DFT results

r²SCAN gives alpha-quartz O$_2$Si (P3$_1$21) a density of 2.630 g/cm³, a mean distance to the nearest neighbour of 1.613 Å, a lattice constant a of 4.923 Å, a lattice constant c of 5.421 Å and a shortest distance from Si to another atom of 1.613 Å. Experiment gives it a density of 2.65 g/cm³ (β-quartz (low-temperature, trigonal), 298 K) and a = 4.913, c = 5.405 Å (alpha quartz, 298 K, X-ray powder diffraction).
CHGNet 0.3.0 (machine-learned potential) predicts that tungsten nitride (WN) (P6$_3$mc) (under 8 GPa) has a volume of 11.4 Å³ per atom. In experiments on WN (P-6m2) at ambient pressure, the volume is 10.23 Å³/atom (diffraction).
SevenNet-l3i5+D3(BJ) (machine-learned potential) gives ScInN2 (P4/mmm) (-2% uniaxial strain along [110]) a lowest optical phonon at the zone centre (negative if imaginary) of 146.1 cm⁻¹.
GGA-PBE predicts that NiW intermetallic (P4/mmm) has a bulk modulus of 262 GPa.
GGA-PBEsol gives lithium hafnium oxide (Li$_8$HfO$_6$) (R-3) a lattice constant a of 5.434 Å, a lattice constant c of 15.32 Å, a density of 4.196 g/cm³, a mean distance to the nearest neighbour of 1.923 Å, a shortest distance from Li to its first shell of neighbours of 1.874 Å and a longest distance from Li to its first shell of neighbours of 2.612 Å.
PET-OMat-S (machine-learned potential) predicts that HgMgSe2 (P63mc) has a formation energy of -0.71 eV per atom.
vdW-DF predicts that Si3N4 (P63/m) (at 20 GPa, started as P63) (remark: doubtful: it includes the strain energy of another functional's geometry) has an enthalpy relative to the I-43d structure of 13.89 meV/atom.
rVV10 gives GeTe (Pnma) a volume of 29.1 Å³ per atom. In experiments on GeTe (Fm-3m), the volume is 27.27 Å³/atom (diffraction).
MACE-MPA-0 (machine-learned potential) gives Sr2TiNbO6 (P4/mmm) a shear modulus (Hill average) of 90.18 GPa, a Young's modulus (Hill average) of 230.5 GPa, an elastic constant C11 of 331.0 GPa, an elastic constant C12 of 92.75 GPa, an elastic constant C13 of 97.52 GPa and an elastic constant C33 of 318.7 GPa.
GW (G0W0@PBE) gives BGaP$_2$ (P-4m2) a computed band gap of 1.13 eV.
GGA-PBE gives C$_2$HfSi (R3m) a computed band gap of 1.27 eV.
optB88-vdW predicts that hexagonal FeGe has a density of states within about 0.2 eV of the Fermi level of 0.810 states/eV per atom, a spin polarisation near the Fermi level of -45.47 % and a largest spin moment on one atom of 1.447 μB. Measurements on FeGe (P6/mmm) find an ordered moment of 1.6 μB (single crystal, for Fe, 4.2 K, single-crystal neutron diffraction).
r²SCAN predicts that ZrO2 (Pnma) has a formation energy of -3.58 eV per atom. In experiments on ZrO2 (baddeleyite, P21/c), the formation enthalpy is -258.2 kcal/mol.
GW (G0W0@PBE) predicts that wurtzite GaN ((0001) in-plane biaxial strain of +3%) has a computed smallest direct gap of 2.306 eV. Experimentally, unstrained GaN (P63mc) has a band gap of 3.4 eV (bulk).
GGA-PBE gives barium bismuth tantalum oxide (Ba$_2$BiTaO$_6$) (Fm-3m) a mean electron effective mass of 0.78 electron masses.
PET-MAD-S 1.6 (machine-learned potential) predicts that BInNSb (P3m1) ((11-20) in-plane biaxial strain of +0.75%) has a volume of 17.6 Å³ per atom.
MACE-MPA-0 (machine-learned potential) predicts that strontium titanium oxide (SrTiO$_3$) (R3m) (remark: without LO-TO splitting) has a highest zone-center phonon frequency of 546 cm⁻¹. In experiments on SrTiO3 (cubic perovskite, Pm-3m), the highest zone-centre phonon is 544 cm⁻¹ (single crystal, 300 K, infrared ellipsometry).
GGA-PBEsol gives rubidium potassium selenide (RbKSe$_3$) (Cmc2$_1$) a lowest optical phonon at the zone centre (negative if imaginary) of 43.47 cm⁻¹.
r²SCAN gives a 2D sheet of SSe$_3$Ti$_2$ a mean distance to the nearest neighbour of 2.457 Å, a height between the outermost atoms of 3.088 Å, a lattice constant a of 6.098 Å, a lattice constant b of 7.041 Å and a mean distance from the Ti site to its 6 nearest neighbours of 2.524 Å.
GGA-PBE gives lanthanum lutetium oxide (LaLuO$_3$) (P3m1) a lattice constant a of 3.764 Å, a lattice constant c of 5.996 Å, a density of 8.168 g/cm³ and a shortest distance from La to its first shell of neighbours of 2.349 Å.
PET-OMAD-S (machine-learned potential) gives chalcopyrite AgGaS2 (I-42d) (-1% biaxial strain in the (001) plane) an energy relative to the unstrained cell of 0.854 meV/atom and a mean in-plane stress, positive in tension of -0.677 GPa.
SevenNet-l3i5 (machine-learned potential) predicts that aluminum indium gallium arsenide (AlIn$_2$GaAs$_4$) (P-42m) (under uniaxial strain of +1.6% in the [001] direction) (remark: without LO-TO splitting) has a highest zone-center phonon frequency of 306 cm⁻¹.
mBJ gives cubic SnTiO3 (Pm-3m) (remark: doubtful) a mean electron effective mass of 0.83 electron masses.
SCAN gives potassium rubidium tin oxide (KRbSn$_2$O$_3$) (R-3m) a computed band gap of 1.16 eV.
GGA-PBEsol gives 2H-Ge (under 4.5 GPa) a computed band gap of 0.00 eV.
GGA-PBEsol predicts that Ti3PdSi4 (Pm) (-1% biaxial strain in the (001) plane) has a volume of 14.5 Å³ per atom.
PET-OMat-S (machine-learned potential) gives GaLiSTe (Aem2) a lowest optical phonon at the zone centre (negative if imaginary) of 40.25 cm⁻¹.
GGA-PBE gives a 2D sheet of HfSe$_2$Te$_2$Ti (+0.5% uniaxial strain along the shortest lattice vector) (remark: doubtful) a work function of 4.83 eV.
GGA-PBEsol predicts that barium scandium niobium oxide (Ba$_2$ScNbO$_6$) (P4/mmm) has a volume of 13.8 Å³ per atom.
GGA-PBE predicts that pyrochlore Cd$_2$O$_7$Re$_2$ (remark: doubtful: it includes the strain energy of another functional's geometry) has a formation energy of -1.39 eV per atom.
GGA-PBEsol gives AuNi$_3$ intermetallic (R-3m) a formation energy of 0.18 eV per atom.
optB88-vdW predicts that N$_2$OSiTi (Cc) (remark: doubtful) has a hole mass (harmonic mean over directions) of 2.143 m_e.